Computed values

GGA-PBEsol run on monoclinic WAlO₄ in C2/m, (001) plane strained biaxially by -1.2% finished: strain energy = 3.831 meV per atom, average in-plane normal stress (+ tensile, − compressive) = -4.895 GPa
HSE06+BSE run on tetragonal LiLuH₄ in I4₁/a finished: spectral reflectance at 589 nm = 15.48 %, refractive index at a wavelength of 589 nm = 2.297
GGA-PBEsol run on trigonal ordered Cs₀.₅K₂.₅As in P3m1 finished: second-order elastic constant C44 = 4.86 GPa, Poisson's ratio from the Hill-averaged bulk and shear moduli = 0.316, longitudinal wave velocity of the polycrystalline aggregate = 2.854 km/s, transverse acoustic velocity vT in polycrystalline form = 1.482 km/s, ΘD (elastic) = 146.6 K
r²SCAN run on orthorhombic ordered HfGe₀.₇₅Sn₀.₂₅ in Cmm2 finished: average volume per atom = 19.7 Å³ per atom
r²SCAN run on tetragonal Ba₂BiI in P4/mmm finished: average volume per atom = 45.8 Å³ per atom
SCAN+rVV10 run on monoclinic ordered LiSn₀.₅Ge₀.₅Te₂ in Cm (remark: doubtful: it includes the strain energy of another functional's geometry) finished: heat of formation = -0.45 eV per atom
mBEEF run on Mo4ReS9Te in Cm finished: DOS near EF (about ±0.4 eV) = 0.469 states/eV per atom, spin polarization near EF = 4.18 %, maximum local spin moment = 0.396 μ_B
LDA run on post-perovskite CaPtO₃ finished: computed minimum direct band gap = 1.167 eV
HSE06 run on orthorhombic Sr₂CdPBi in Cmc2₁ finished: computed minimum direct band gap = 0.841 eV, optical transition energy (median) = 3.619 eV
MACE-MPA-0 (machine-learned potential) run on orthorhombic TiIr in Pmma finished: average volume per atom = 15.0 Å³ per atom [lab value: TiIr (P4/mmm): volume = 14.74 Å³/atom (diffraction)]
r2SCAN+D3(BJ)-ATM+SOC run on C14H18Br2At2N2 in P-1, +1.5% uniaxial strain along [100] finished: computed electronic band gap = 2.28 eV
GGA-PBEsol run on TiFe2Al in P4/mmm, -1.5% biaxial strain in the (100) plane finished: min. optical phonon freq. at Γ (imag. as negative) = 204.4 cm⁻¹
r²SCAN run on tetragonal Sc₅InN₆ in P4/mmm finished: heat of formation = -1.82 eV per atom
GGA-PBEsol run on trigonal ordered Hg₀.₃₇₅Zn₀.₆₂₅S₀.₇₅Se₀.₂₅ in P3m1, (0001) plane strained biaxially by -1.6% finished: computed electronic band gap = 0.00 eV
SCAN run on Zn3S2Se in P63mc, at 2 GPa finished: onset energy of strong light absorption (abs. coeff. 10/μm) = 3.962 eV, spectral reflectance at 589 nm = 19.48 %, refractive index at a wavelength of 589 nm = 2.580, k (589 nm) = 0.001, refractive index at a wavelength of 193 nm = 2.743, k (193 nm) = 1.969
EAM (force field) run on rhombohedral CoPd₃Fe₃ in R3m finished: shear modulus (VRH average) = 51.81 GPa, E_VRH = 140.9 GPa, second-order elastic constant C11 = 265.3 GPa, second-order elastic constant C12 = 133.8 GPa, second-order elastic constant C13 = 110.4 GPa, second-order elastic constant C33 = 272.6 GPa